| crystal | symmetry | system | observed | method | remark | ΔHf [eV per atom] |
|---|---|---|---|---|---|---|
| AgCu8 | R-3 | - | - | r2SCAN meta-GGA | - | 0.06 |
| Al2Se3 | Cmc2_1, #36 | - | Al2Se3 (Cc): formation enthalpy -1.175 eV/atom (powder, 298 K, tabulated standard enthalpy of formation) | HSE06+D3(BJ) | - | -0.97 |
| MgZnSi2P4 | I-4, #82 | - | - | DFT-LDA | doubtful: it includes the strain energy of another functional's geometry | -0.36 |
| TeAsI | P2_1/m, #11 | - | - | rVV10 | - | -0.30 |
| TiCr2Te6 | C2/m, #12 | - | - | r²SCAN+rVV10 | doubtful: it includes the strain energy of another functional's geometry | -0.52 |
| RuPd3Si3Ge | Pm, #6 | - | - | revTPSS | doubtful: it includes the strain energy of another functional's geometry | -0.58 |
| Cs2PbGe2Te4 | C2/m, #12 | - | - | HSE06 hybrid DFT | - | -0.55 |
| CoPt4Cu5 | P-1 | - | - | HSE06 hybrid DFT | doubtful: it includes the strain energy of another functional's geometry | -0.24 |
| Hf2TiMoN2 | Amm2, #38 | - | - | HSE06 hybrid DFT | doubtful: it includes the strain energy of another functional's geometry | -1.09 |
| Au5Ag2 | C2/c | - | - | DFT (PBEsol) | - | -0.03 |
| Sc2S2Se | Immm | - | - | HSE06 hybrid DFT | - | -2.09 |
| Cu2HgSiSe2Te2 | Fmm2 | - | - | DFT (PBEsol) | - | -0.17 |
| YMoN3 | Cmcm, #63 | - | - | r2SCAN meta-GGA | - | -1.11 |
| Cu3Ag2Cd | Cmmm | - | - | MACE-MPA-0 (machine-learned potential) | doubtful: it relaxed to a cell whose proportions differ from the given one's by over 8% | 0.09 |
| VSn2S4Se2 | C2/m, #12 | ultrathin sheet, 1-layer | - | rev-vdW-DF2 | - | -0.45 |
| Pd14BiPbAs4 | Cmmm, #65 | - | - | MS-B86bl | - | -0.37 |
| K5LiAs2 | R-3m, #166 | - | - | optB86b-vdW | - | -0.43 |
| Sb6S3Se2Te4 | Cm, #8 | - | - | DFT-LDA | doubtful: it includes the strain energy of another functional's geometry | -0.20 |
| Zr3Fe2Ir | P4/mmm, #123 | - | - | DFT (PBEsol) | - | -0.43 |
| V3GaC | Cmcm, #63 | - | - | SCAN | doubtful: it includes the strain energy of another functional's geometry | -0.52 |
| BaTiO3 | C222_1, #20 | - | BaTiO3 (P4mm): formation enthalpy -1659.8 kJ/mol (298 K) | MS-B86bl | doubtful: it includes the strain energy of another functional's geometry | -3.04 |
| FeCo3Ge | Cmcm, #63 | - | - | SevenNet-l3i5 (machine-learned potential) | - | -0.18 |
| YScAs | P4/nmm | - | - | OFR2 | doubtful: it includes the strain energy of another functional's geometry | -1.13 |
| Cd2HgS3 | P3m1, #156 | - | - | PET-OMAD-S (machine-learned potential) | - | -0.48 |